First-principles data

Ba3Sc4O9 (#166) by an estimate of Ce³⁺'s light (r2SCAN+U ΔSCF and a learned potential's force constants, scaled to measurement) -> estimated energy of Ce³⁺'s 5d-4f emission 2.34 eV
BaPO3F (#14) by an estimate of Ce³⁺'s light (r2SCAN+U ΔSCF and a learned potential's force constants, scaled to measurement) -> estimated energy of Ce³⁺'s 5d-4f emission 4.07 eV
Ba3Sc2F12 (P4/mbm) by an estimate of Ce³⁺'s light (r2SCAN+U ΔSCF and a learned potential's force constants, scaled to measurement) -> estimated energy of Ce³⁺'s 5d-4f emission 4.07 eV
BaY2Si2O7F2 (P-1) by an estimate of Ce³⁺'s light (PBEsol ΔSCF and a learned potential's force constants, scaled to measurement) -> estimated energy of Ce³⁺'s 5d-4f emission 3.40 eV
orthorhombic Ba2SiO4 by an estimate of Ce³⁺'s light (PBEsol ΔSCF and a learned potential's force constants, scaled to measurement) -> estimated energy of Ce³⁺'s 5d-4f emission 3.42 eV
Ca2ZrO4 (#55) by an estimate of Ce³⁺'s light (r2SCAN+U ΔSCF and a learned potential's force constants, scaled to measurement) -> estimated energy of Ce³⁺'s 5d-4f emission 2.52 eV
CaSiTeO6 (#149) by an estimate of Ce³⁺'s light (r2SCAN+U ΔSCF and a learned potential's force constants, scaled to measurement) -> estimated energy of Ce³⁺'s 5d-4f emission 3.27 eV
Ca3Al2O6 (R-3m) by an estimate of Ce³⁺'s light (PBEsol ΔSCF and a learned potential's force constants, scaled to measurement) -> estimated energy of Ce³⁺'s 5d-4f emission 2.54 eV